hexagonal lanthanum chloride (space group P6₃/m) was studied in r²SCAN, where its mean atomic volume equals 27 Å³ per atom.
N8 Te6 (space group Fm-3m) (no spin) was studied in r²SCAN+rVV10, where its mean atomic volume equals 21 Å³ per atom.
O3 Si1 Ti1 (space group C2/m) was studied in r²SCAN+U+rVV10, where its mean atomic volume equals 12 Å³ per atom.
Er2C2Te (space group C2/m) was studied in r²SCAN+rVV10, where its mean atomic volume equals 19 Å³ per atom.
Within r²SCAN+rVV10, manganese thiochromite (space group C2/m) is found to have a mean atomic volume of 17 Å³ per atom. As measured, MnCr2S4 (Fd-3m) has a volume of 18.45 Å³/atom (diffraction).
Within r²SCANh, Bi1 In7 O28 Si8 (space group C2) is found to have a mean atomic volume of 12 Å³ per atom.
Within PBEsol, Zr2Al3C4 (space group P63/mmc) is found to have a mean atomic volume of 12 Å³ per atom.
Cl2 Er2 P1 (space group P-3m1) was studied in r²SCAN+D4, where its mean atomic volume equals 24 Å³ per atom.